Simulation summary

Compound	Space group	System	Theory	Remark	Result	expt.
orthorhombic Pd3Ta2	Pmmm, #47	-	r2SCAN	-	compression modulus 215 GPa	-
orthorhombic O2Zr	Pca2_1, #29	(100) facet	r2SCAN	perhaps lowered by a distortion	surface formation energy 1.45 J/m2	O2Zr (monoclinic, P21/c): mean surface energy = 2.9 J/m² (surface enthalpy, hydrated surface, averaged over facets, calorimetry on nanoparticles)
orthorhombic As2Ti	Pnma, #62	H in an interstitial position (H_i)	r2SCAN	-	change in total magnetization of the cell upon insertion of one H atom 0.00 μ_B	-
hexagonal AsCsNb2S2	P-6m2, #187	-	r2SCAN+rVV10	-	ΔE_f -1.15 eV atom⁻¹	-
BiScO3	R-3	-	r2SCAN	without LO-TO splitting	top zone-centre optical mode 692 cm-1	-
orthorhombic Li2Si15SnY14	Pmm2, #25	-	r2SCAN	-	⟨γ⟩_Wulff 0.61 J/m2; surface area fraction of the dominant form on the equilibrium crystal shape 63 %; flatness of the Wulff polyhedron 3.13; elongation of the equilibrium morphology 1.24; equilibrium crystal shape (ECS) sphericity Ψ 0.69; energy of formation of a 5 nm nanocrystal -0.662 eV atom⁻¹	-
tetragonal Ge5Pr2Ru3	P4/mnc, #128	-	r2SCAN	4f moments left out	magnetic moment per atom 0.00 μB/atom	-
Tl6Cd2Br3Cl7	Pm	(001) surface	r2SCAN+rVV10	-	surface formation energy 0.24 J/m2	-
orthorhombic O3PdSr	Pnma, #62	-	r2SCAN	-	density 6.50 g/cc; energy relative to the most stable decomposition products 44 meV atom⁻¹; atomization energy per atom 4.45 eV atom⁻¹	-
hexagonal AgAsSr3Te2	P6_3/mmc, #194	-	a fit to the RPA's screening (on r2SCAN's bands)	-	range-separation parameter μ 1.18 Å⁻¹	-
orthorhombic LiNb8O10	Pmm2, #25	-	HSE06	-	calculated VBM–CBM gap 0.00 eV	-
cubic CoGaRuV	F-43m, #216	-	r2SCAN	-	magnetic moment per atom 0.00 μB/atom	CoGaRuV (alloy, Pm-3m): saturation moment per atom = 0.21 μB (5 K, VSM magnetisation isotherm up to 40 kOe)
monoclinic Al18AuBa5Pt	Cm, #8	-	r2SCAN	-	ΔE_f -0.41 eV atom⁻¹	-
trigonal NTa2Zn2	P-3m1, #164	-	r2SCAN	-	modulus of rigidity (G) 85 GPa; Young's modulus E 221 GPa	-
triclinic Cu3O4Ti	P-1, #2	-	r2SCAN+U	-	density 5.45 g/cc; energy relative to the most stable decomposition products 45 meV atom⁻¹	-
triclinic BrF15Pd7Zn	P1, #1	-	r2SCAN0	the magnetic order is undecided	maximum on-site magnetic moment 1.51 μ_B; μ_0M_s 0.08 T; energetic preference for ferromagnetism over the lowest-lying alternative ordering -27.2 meV per magnetic atom	-
Nb3S4	Pnnm	(100) surface	r2SCAN+rVV10	-	surface formation energy 1.46 J/m2	-
monoclinic As10Cs2Na2P2PbSi11	Pm, #6	-	HSE06	-	calculated VBM–CBM gap 1.60 eV	-
orthorhombic HfPbS3	Pnma, #62	-	HSEsol	-	V/N 22.4 Å³ per atom	volume = 23.40 Å³/atom (diffraction)
tetragonal Mg3O10W2	P4_2/mnm, #136	element: O	r2SCAN+U	-	E_f(V_O) at the surface 0.05 eV	-
monoclinic CaLaN3	Cm, #8	(20-1) facet	r2SCAN	-	surface formation energy 0.94 J/m2	-
tetragonal MoPbTa2	P4/nmm, #129	-	r2SCAN	-	density 13.39 g/cc; energy relative to the most stable decomposition products 168 meV atom⁻¹; atomization energy per atom 6.04 eV atom⁻¹; total DOS at the Fermi energy 0.80 per eV per atom	-
KNbSe2	P21/m	-	r2SCAN+rVV10	-	ΔE_f -1.16 eV atom⁻¹	-
rhombohedral Cl12Mo6S14Ti	R-3m, #166	-	r2SCAN+D4	-	ΔE_f -1.01 eV atom⁻¹	-